Computed values

HSE06 gives Sr₄ZnCdSi₄O₂S₁₂ [P4̄] (ε_[100] = +2%, uniaxial) a theoretical smallest valence-to-conduction band gap at the same k-point of 4.439 eV, a hole effective mass m_h* harmonically averaged over directions of 1.412 m_0, a strain energy per atom of 1.836 meV per atom and a tension-positive uniaxial stress of 1.277 GPa. HSE06+D3 gives C4H5ClN2O4 [P21/c] (at 3 GPa) a theoretical smallest valence-to-conduction band gap at the same k-point of 4.846 eV. HSE06 predicts that HfOSe [P4/nmm] (-2.25% isotropic strain within the (110) plane) has a theoretical smallest valence-to-conduction band gap at the same k-point of 1.436 eV, a strain energy per atom of 15.46 meV per atom and an average in-plane stress (σ_xx + σ_yy)/2 (tensile > 0) of -7.917 GPa. PBE0@PBE gives Mg₂Cd₃ZnO₆ [P2/m] (ε_[010] = -0.5%, uniaxial) a theoretical smallest valence-to-conduction band gap at the same k-point of 2.812 eV. r2SCAN gives gallium monosulfide [R3̄m] (ε_[112̄0] = +1.2%, uniaxial) a theoretical smallest valence-to-conduction band gap at the same k-point of 2.029 eV. In experiments on GaS (3-layer polytype, R-3m), the band gap is 2.55 eV (film, room-temperature photoluminescence). PBEsol gives AgPbI₃ [Cmcm] a theoretical smallest valence-to-conduction band gap at the same k-point of 1.706 eV. HSE06 gives HfSi₅N₈ [I4̄] (+1% isotropic strain within the (001) plane) a theoretical smallest valence-to-conduction band gap at the same k-point of 4.870 eV, a strain energy per atom of 1.970 meV per atom and an average in-plane stress (σ_xx + σ_yy)/2 (tensile > 0) of 3.157 GPa. HSE06 predicts that a sheet of SnMoS₄ (in-plane strain: +0.8%, biaxial) has a theoretical smallest valence-to-conduction band gap at the same k-point of 0.344 eV. HISS gives CaCdAs [C2/m] (on the lattice of CaZnAs) a theoretical smallest valence-to-conduction band gap at the same k-point of 1.749 eV. HSE06 gives Ag3AuCd2O8 [P-1] (-3.6% biaxial strain in the (010) plane) a theoretical smallest valence-to-conduction band gap at the same k-point of 2.056 eV. DD-r²SCANH gives Cs₃KAg₂Sb₂ [Pm] a theoretical smallest valence-to-conduction band gap at the same k-point of 2.096 eV. HSE06+D3(BJ) predicts that bismuth diselenide [C2/m] (+1.5% isotropic strain within the (001) plane) has a theoretical smallest valence-to-conduction band gap at the same k-point of 1.278 eV. HSE06 gives Pb₂Cd₂SnS₅ [I4mm] a theoretical smallest valence-to-conduction band gap at the same k-point of 1.013 eV. HSE06 predicts that CaH₂S₂ [P3̄m1] has a theoretical smallest valence-to-conduction band gap at the same k-point of 5.015 eV. PBEsol predicts that Sr₂Se₃ [P1̄] has a theoretical smallest valence-to-conduction band gap at the same k-point of 1.071 eV. M05 predicts that MgZn₅S₆ [C222] (-3% uniaxial deformation along [001], cell otherwise fixed) has a theoretical smallest valence-to-conduction band gap at the same k-point of 4.562 eV and a 50th-percentile optical transition energy of 8.741 eV. B3PW91 gives In4Ga2Se5S [P3m1] (+2.4% uniaxial strain along [1-100], other dimensions held) (remark: doubtful: a control may not isolate what it is meant to, or may not be quite as described) a theoretical smallest valence-to-conduction band gap at the same k-point of 1.313 eV. HSE06 gives zinc metaborate [I4/m] a theoretical smallest valence-to-conduction band gap at the same k-point of 6.084 eV and a hole effective mass m_h* harmonically averaged over directions of 2.793 m_0. DD-r²SCANH predicts that La₂AgAuO₄ [P1̄] (ε_[010] = +2%, uniaxial) has a theoretical smallest valence-to-conduction band gap at the same k-point of 3.441 eV. WC predicts that Au₂ZnSiS₃Se [Cm] has a theoretical smallest valence-to-conduction band gap at the same k-point of 1.479 eV. MN12-SX gives PdGeS₂Se [C2/m] (+1.5% isotropic strain within the (010) plane) a theoretical smallest valence-to-conduction band gap at the same k-point of 2.053 eV. M06 gives NbIrSi [F4̄3m] a theoretical smallest valence-to-conduction band gap at the same k-point of 2.461 eV. r²SCAN+D3(BJ)-ATM predicts that C₂N₂S [Pbca] has a theoretical smallest valence-to-conduction band gap at the same k-point of 3.980 eV. HSE06 predicts that Al₆BAs₇ [R3m] (+2.25% isotropic strain within the (0001) plane) has a theoretical smallest valence-to-conduction band gap at the same k-point of 0.903 eV, a strain energy per atom of 11.56 meV per atom and an average in-plane stress (σ_xx + σ_yy)/2 (tensile > 0) of 3.647 GPa. AM05 gives calcium metastannate [I4/mcm] a theoretical smallest valence-to-conduction band gap at the same k-point of 2.413 eV. DSH gives wurtzite beryllium monoxide [P6₃mc] a theoretical smallest valence-to-conduction band gap at the same k-point of 11.48 eV. When it is measured, the band gap is 10.6 eV. B1WC gives Pb₃CdTe₄ [Amm2] a theoretical smallest valence-to-conduction band gap at the same k-point of 1.339 eV. r2SCAN gives Fr₂PtF₆ [Fm3̄m] a theoretical smallest valence-to-conduction band gap at the same k-point of 3.235 eV. r²SCANh predicts that Ag₂SnSiTe₄ [P1] has a theoretical smallest valence-to-conduction band gap at the same k-point of 0.859 eV. HSE12 predicts that Cd₃SbI₃ [Pm] has a theoretical smallest valence-to-conduction band gap at the same k-point of 1.766 eV. r²SCAN0 gives La₅AgS₈ [I4̄] (+1.6% isotropic strain within the (100) plane) a theoretical smallest valence-to-conduction band gap at the same k-point of 3.697 eV. GAM predicts that Mg₃Cd₃S₄Se₂ [P3m1] ((0001) biaxial strain, ε_∥ = +3%, ε_⊥ = 0) has a theoretical smallest valence-to-conduction band gap at the same k-point of 1.264 eV.